Q: What does DFT (r2SCAN) give for In2BAs2Sb (space group Imm2)?
A: The ρ<sub>calc</sub> is 5.761 g cm⁻³, the average nearest-neighbor distance is 2.316 angstrom, the lattice parameter along the a axis is 4.070 angstrom, the b is 12.15 angstrom, the lattice parameter c is 5.967 angstrom and the average distance from the In site to its 4 nearest neighbors is 2.680 angstrom.

Task: estimate the optB88-vdW result for AgCRuY<sub>2</sub> (space group P4/mmm) (remark: without LO-TO splitting).
Answer: highest phonon wavenumber at q = 0 (without LO–TO splitting) 720 cm-1

Task: estimate the DFT (LDA) result for InSTeY (space group R3m).
Answer: electron band mass 0.52 m₀

Task: estimate the DFT (r2SCAN) result for Cd<sub>2</sub>S<sub>2</sub>Te<sub>3</sub>Zn<sub>3</sub> (space group R3m).
Answer: mean atomic volume 27.3 Å^3/atom

Q: What does DFT-PBEsol give for layered LiNbO<sub>2</sub> (+2% (10-10) biaxial strain, out-of-plane dimension fixed) (remark: without LO-TO splitting)?
A: The highest phonon wavenumber at q = 0 (without LO–TO splitting) is 683 cm-1.

Task: estimate the HSE06+D3(BJ) result for NbS<sub>8</sub>Sn<sub>3</sub> (space group P-3m1).
Answer: K<sub>0</sub> 45 GPa

Q: What does PET-OMat-S+D3(BJ) (machine-learned potential) give for CuI<sub>4</sub>In (space group I-4)?
A: The K<sub>0</sub> is 14 GPa.

Q: What does DFT-PBEsol give for Heusler AlNi<sub>2</sub>Ta (+1% (001) biaxial strain, out-of-plane dimension fixed)?
A: The wavenumber of the lowest-lying optical phonon at the Brillouin zone centre (negative if imaginary) is 117.0 cm-1.

Task: estimate the BEEF-vdW result for Ga<sub>2</sub>GeHf<sub>8</sub>Si (space group P422).
Answer: calculated bandgap energy 0.00 eV

Task: estimate the hybrid DFT (HSE06) result for Br<sub>2</sub>PSbSr<sub>4</sub> (space group I-4m2).
Answer: calculated bandgap energy 1.89 eV

Task: estimate the r2SCAN+D4+SOC result for Au<sub>4</sub>Zn (space group I4/mmm).
Answer: formation energy per atom -0.11 eV per atom

Task: estimate the DFT-PBEsol result for CdCu<sub>2</sub>PbS<sub>2</sub>Te<sub>2</sub> (space group Fmm2) (P = 2 GPa).
Answer: wavenumber of the lowest-lying optical phonon at the Brillouin zone centre (negative if imaginary) 42.09 cm-1

Q: What does PET-OMat-S (machine-learned potential) give for HfMoNiTi (space group F-43m)?
A: The wavenumber of the lowest-lying optical phonon at the Brillouin zone centre (negative if imaginary) is 166.4 cm-1.

Task: estimate the DFT-PBEsol result for BaLaSc<sub>2</sub> (space group P4/mmm).
Answer: ρ<sub>calc</sub> 4.765 g cm⁻³, average nearest-neighbor distance 3.412 angstrom, lattice parameter along the a axis 3.632 angstrom, lattice parameter c 9.672 angstrom and average distance from the Sc site to its 13 nearest neighbors 3.620 angstrom

Q: What does DFT (LDA) give for FO<sub>3</sub>SeTl (space group P2<sub>1</sub>/m) (remark: doubtful: it includes the strain energy of another functional's geometry)?
A: The formation energy per atom is -1.20 eV per atom.

Q: What does AM05 give for F<sub>8</sub>KP<sub>2</sub>Rb (space group C2)?
A: The electron band mass is 1.70 m₀.

Task: estimate the DFT-PBEsol result for LaRu<sub>3</sub>Ta<sub>2</sub> (space group P4/mmm).
Answer: mean atomic volume 17.5 Å^3/atom

Measurements on unstrained S2Sn (P-3m1) find a highest zone-centre phonon of 339 cm⁻¹ (single crystal, room-temperature far-infrared reflectivity).
Task: estimate the rVV10 result for 4H-S<sub>2</sub>Sn (space group P6<sub>3</sub>mc) (+1.5% shear deformation between [1-100] and [11-20]) (remark: without LO-TO splitting).
Answer: highest phonon wavenumber at q = 0 (without LO–TO splitting) 330 cm-1

Task: estimate the HISS result for FrLuTe<sub>2</sub> (space group P6<sub>3</sub>/mmc).
Answer: θ<sub>D</sub>^el 157.6 K

Task: estimate the DFT-PBEsol result for Hf<sub>2</sub>Se<sub>4</sub>Te<sub>2</sub>Zr (space group P3m1).
Answer: N(E) within ~0.2 eV of E<sub>F</sub> 0.213 states/eV per atom

Q: What does MACE-MPA-0 (machine-learned potential) give for V6C3N (space group R3)?
A: The c<sub>44</sub> is 136.9 GPa, the VRH Poisson's ratio is 0.322, the longitudinal acoustic velocity (polycrystalline average) is 8.772 km/s, the transverse sound velocity v<sub>t</sub> of the polycrystalline aggregate is 4.491 km/s and the θ<sub>D</sub>^el is 692.1 K.

Q: What does DFT-PBEsol give for Ba<sub>4</sub>Ge<sub>3</sub>O<sub>12</sub>Si (space group P1)?
A: The K<sub>0</sub> is 56 GPa.

Q: What does DFT (LDA) give for BiS<sub>2</sub>Ti (space group P-6m2) (+5.4% shear deformation between [11-20] and [0001])?
A: The N(E) within ~0.2 eV of E<sub>F</sub> is 0.696 states/eV per atom, the mean Fermi speed is 4.266 10⁵ m/s, the largest atomic spin magnetic moment is 0.000 μ_B, the E<sub>strain</sub> is 1.389 meV/atom and the shearing stress is 0.427 GPa.

Q: What does revTPSS give for GaLaZn (space group P4/nmm)?
A: The formation energy per atom is -0.45 eV per atom.